Calculated properties

Within DFT-PBEsol, BaCaS2 (R-3m) is found to have a mean atomic volume of 26.8 A^3/atom.

Within PET-OMat-S (machine-learned potential), Cd2HgSe3 (P-4m2) is found to have a mean atomic volume of 30.2 A^3/atom.

MgZnSi2Sb3P (P1) (uniaxial [001] strain of +0.8%) was studied in DFT-HSE06, where its mean atomic volume equals 26.4 A^3/atom.

Within DFT-PBEsol, AuF (I41/amd) is found to have a mean atomic volume of 18.4 A^3/atom.

Within DFT-PBEsol, TiMoSb (I4mm) is found to have a mean atomic volume of 17.0 A^3/atom.

Within DFT-r2SCAN, pyrite-type germanium dioxide is found to have a mean atomic volume of 8.6 A^3/atom. As measured, GeO2 (P42/mnm) has a volume of 9.20 Å³/atom (diffraction).

BeAg2SnSe4 (I-4) was studied in r²SCAN+D3(BJ), where its mean atomic volume equals 24.1 A^3/atom.

LiTeO3F (C2/m) was studied in r²SCAN+D4, where its mean atomic volume equals 14.2 A^3/atom.

SnGe7C2 (I-4m2) was studied in DFT-r2SCAN, where its mean atomic volume equals 19.1 A^3/atom.

Ba4BiTeSBr (I-4m2) was studied in r²SCAN0, where its mean atomic volume equals 40.6 A^3/atom.

Within mBEEF, MgBe3O4 (P63mc) is found to have a mean atomic volume of 8.0 A^3/atom.

NaRb2TlF6 (R-3) was studied in TM, where its mean atomic volume equals 16.8 A^3/atom.

Ca2LaTaO6 (R-3) (at 5 GPa) was studied in DFT-PBEsol, where its mean atomic volume equals 13.7 A^3/atom.

Sr2Ag4AlPbGe2 (C2) was studied in DFT-PBEsol, where its mean atomic volume equals 22.2 A^3/atom.

Within DFT-HSE06, Mg2ScSn (P4/mmm) ((001)-plane biaxial strain: +1.2%) is found to have a mean atomic volume of 22.1 A^3/atom.

VNb3 (P4/mmm) was studied in DFT-HSE06, where its mean atomic volume equals 16.7 A^3/atom.

Within BLYP, TaTiSi (P-62m) is found to have a mean atomic volume of 16.4 A^3/atom.

Within r²SCANh, KIrTe2 (P-3m1) is found to have a mean atomic volume of 28.0 A^3/atom.

TlSe-type InGaTe2 (at 1 GPa) was studied in DFT-PBEsol, where its mean atomic volume equals 27.6 A^3/atom.

Mg4TeSe3 (Pm-3m) ((111)-plane biaxial strain: -1%) was studied in DFT-HSE06, where its mean atomic volume equals 21.6 A^3/atom.

Within HISS, PbZn2CdSe2Te2 (Cm) is found to have a mean atomic volume of 29.3 A^3/atom.

Sc3Pt2Mg (P4/mmm) was studied in MACE-MPA-0 (machine-learned potential), where its mean atomic volume equals 19.5 A^3/atom.

Within rVV10, SnZnTe2 (R3m) (at 1 GPa) is found to have a mean atomic volume of 32.9 A^3/atom.

TaWRu4Ag2 (C2/m) was studied in DFT-PBEsol, where its mean atomic volume equals 14.7 A^3/atom.

Within DFT-r2SCAN, AuCrO2 (P63/mmc) (remark: not the ground state) is found to have a mean atomic volume of 12.0 A^3/atom.

Within SevenNet-0 (machine-learned potential), TiGe2 (titanium digermanide) (P6222) is found to have a mean atomic volume of 16.1 A^3/atom. In experiments on TiGe2 (Fddd), the volume is 15.97 Å³/atom (diffraction).

Ag2HgSiTe4 (I-42m) was studied in DFT-PBEsol, where its mean atomic volume equals 30.6 A^3/atom.

Within PET-OMat-S (machine-learned potential), HfAu4Al3 (P4/mmm) is found to have a mean atomic volume of 17.3 A^3/atom.

Sc2AgAl (Cmcm) was studied in DFT-HSE06, where its mean atomic volume equals 19.9 A^3/atom.

Be5Se2Te3 (I-4m2) was studied in DFT-PBEsol, where its mean atomic volume equals 19.9 A^3/atom.

VAg4 (Fmmm) was studied in BEEF-vdW, where its mean atomic volume equals 17.4 A^3/atom.

MoWGe4 (Cmmm) was studied in PET-OMAD-S (machine-learned potential), where its mean atomic volume equals 14.8 A^3/atom.